AlSc₃Zn₂O₈ (space group R3̄m) / revTPSS / calculated electronic band gap: 3.27 eV
CrCuSrS₃ (space group Cmcm), magnetic moments in a 120° spiral / HSE06 / calculated electronic band gap: 1.16 eV
GaInS₃ (space group P6₁), under an applied pressure of 3 GPa / M08-SO / calculated electronic band gap: 5.26 eV; vs expt.: GaInS3 (P61) at ambient pressure: band gap 2.73 eV (imaging spectroscopic ellipsometry)
Fe13Ge3 (space group Pm-3m), +1.5% uniaxial strain along [111] / PBEsol+DMFT / calculated electronic band gap: 0.00 eV